{"compound": "KInClBr", "space_group": "Amm2", "method": "optB88-vdW", "calculated direct band gap [eV]": 2.183}
{"compound": "Ag2S", "space_group": "Cmcm", "system": "-3% uniaxial strain along [100]", "method": "GGA-PBE", "calculated direct band gap [eV]": 1.074, "experiment": "unstrained Ag2S (monoclinic, P21/c): band gap = 1.0 eV"}
{"compound": "zirconium silicate (ZrSiO4)", "space_group": "F-43m", "system": "at 1.5 GPa", "method": "HSE06@PBE", "calculated direct band gap [eV]": 6.499}
{"compound": "Cu3PS4", "space_group": "Pmn21", "method": "PBE+D3", "calculated direct band gap [eV]": 1.108}
{"compound": "cadmium fluoride (CdF2)", "space_group": "P6222", "method": "LDA", "calculated direct band gap [eV]": 3.541, "experiment": "CdF2 (Fm-3m): smallest direct gap = 8.7 eV"}
{"compound": "ZnCd2WN4", "space_group": "Pc", "system": "+1.5% biaxial strain in the (001) plane, other dimensions held", "method": "PBE0@PBE", "calculated direct band gap [eV]": 3.228}
{"compound": "ordered Ge0.5Si0.5O2", "space_group": "C2/m", "system": "at 1.5 GPa", "method": "HSE06@PBE", "calculated direct band gap [eV]": 5.031}
{"compound": "HfTiZr2O8", "space_group": "I-42m", "system": "+1.5% uniaxial strain along [001]", "method": "GGA-PBE", "calculated direct band gap [eV]": 3.545}
{"compound": "ordered In0.5Al0.5N", "space_group": "P3m1", "method": "GGA-PBE", "calculated direct band gap [eV]": 0.312, "experiment": "In0.5Al0.5N (alloy, wurtzite, P63mc): optical gap = 2.56 eV (film, sputtered on sapphire, degenerate n-type 10^20-10^21 cm-3, Burstein-Moss shifted)"}
{"compound": "K3TeF", "space_group": "Pm-3m", "system": "+2.4% biaxial strain in the (001) plane", "method": "HSE06@PBE", "calculated direct band gap [eV]": 3.117}
{"compound": "magnesium germanium nitride (MgGeN2)", "space_group": "P3m1", "system": "+0.8% biaxial strain in the (0001) plane", "method": "GGA-PBE", "calculated direct band gap [eV]": 0.174, "experiment": "MgGeN2 (Pna21): band gap = 4.28 eV (film, optical transmittance)"}
{"compound": "Mg3Sb2", "space_group": "P-3m1", "method": "GGA-PBE", "remark": "doubtful: the gap is so narrow that the bands may be crossed or inverted", "calculated direct band gap [eV]": 1.130}
{"compound": "ZrSiC2", "space_group": "P63mc", "system": "on the lattice of TiSiC2", "method": "PBE+SOC", "calculated direct band gap [eV]": 0.444}
{"compound": "BaCaSn2O6", "space_group": "P4/mmm", "method": "LDA", "calculated direct band gap [eV]": 1.218}
{"compound": "GeSi4C7", "space_group": "P-6", "system": "+2.25% shear strain between [11-20] and [1-100]", "method": "revPBE+D3(BJ)", "calculated direct band gap [eV]": 0.311}
{"compound": "GeSnSSe3", "system": "2D sheet", "method": "HSEsol", "calculated direct band gap [eV]": 0.988}
{"compound": "Y2In3AlN6", "space_group": "Cm", "method": "LDA", "calculated direct band gap [eV]": 0.541}
{"compound": "PbCaZrTiO6", "space_group": "F-43m", "method": "GGA-PBE", "calculated direct band gap [eV]": 2.531}
{"compound": "NaCl-type potassium iodide", "system": "at 1.5 GPa", "method": "GGA-PBEsol", "calculated direct band gap [eV]": 4.100, "experiment": "KI (Fm-3m) at ambient pressure: band gap = 6.3 eV (direct)"}
{"compound": "ordered Ge0.7Si0.3", "space_group": "R3m", "system": "+4.5% uniaxial strain along [0001]", "method": "HSE", "calculated direct band gap [eV]": 0.656}
{"compound": "TiSn3S4Se4", "space_group": "C2/m", "system": "+2% biaxial strain in the (010) plane", "method": "r²SCAN", "remark": "doubtful: the gap is so narrow that the bands may be crossed or inverted", "calculated direct band gap [eV]": 0.235}
{"compound": "wurtzite MgTe", "space_group": "P63mc", "system": "+2.4% biaxial strain in the (0001) plane, other dimensions held", "method": "r2SCAN+D3(BJ)", "calculated direct band gap [eV]": 2.934, "experiment": "unstrained MgTe (β, wurtzite, P63mc): band gap = 3.49 eV (direct)"}
{"compound": "BaSrZr2O6", "space_group": "P4/mmm", "system": "+3.6% biaxial strain in the (001) plane, other dimensions held", "method": "GGA-PBE", "calculated direct band gap [eV]": 3.061}
{"compound": "Hf2SnSiO8", "space_group": "I-4m2", "method": "HSE06@PBE", "calculated direct band gap [eV]": 5.366}
{"compound": "ordered Hf0.75Ti0.25Se2", "system": "2D sheet, +1% uniaxial strain in its plane, at right angles to a shortest lattice vector", "method": "rev-vdW-DF2", "calculated direct band gap [eV]": 0.195}
{"compound": "CuSbPCl", "space_group": "P3m1", "method": "PBE+D3(BJ)", "calculated direct band gap [eV]": 0.811}
{"compound": "In4AlSb5", "space_group": "Imm2", "system": "at 2 GPa", "method": "GGA-PBEsol", "calculated direct band gap [eV]": 0.212}
{"compound": "BaMg2Bi2", "space_group": "P-3m1", "system": "-3% biaxial strain in the (0001) plane", "method": "PBE0", "calculated direct band gap [eV]": 1.629}
{"compound": "Na6Cl5I", "space_group": "Cmmm", "method": "HSE03", "calculated direct band gap [eV]": 5.567}
{"compound": "HgZn3S4", "space_group": "Pm", "system": "at 4.5 GPa", "method": "r²SCAN", "calculated direct band gap [eV]": 1.789}
{"compound": "silicon (Si)", "space_group": "C2/m", "system": "+2.4% uniaxial strain along [100]", "method": "PBE0@PBE", "calculated direct band gap [eV]": 1.744, "experiment": "unstrained Si (phase not stated): smallest direct gap = 3.4 eV (4 K)"}
{"compound": "Pb2BiNbO6", "space_group": "Pmm2", "method": "GGA-PBEsol", "calculated direct band gap [eV]": 1.616}